DFT (r2SCAN) gives LiCuGa$_2$Se$_4$ (space group I$\bar{4}$, no. 82) a volume of 22.4 Å³/atom.

DFT-PBEsol gives wurtzite AlSb a volume of 29.1 Å³/atom. Experiment gives AlSb (F-43m) a volume of 28.86 Å³/atom (diffraction).

SevenNet-l3i5 (machine-learned potential) gives NbVW2 (space group C2/m) a volume of 15.9 Å³/atom.

DFT-PBE predicts that Pb$_2$ZrHfO$_6$ (space group P4/mmm, no. 123) (at a pressure of 3 GPa) has a volume of 14.2 Å³/atom.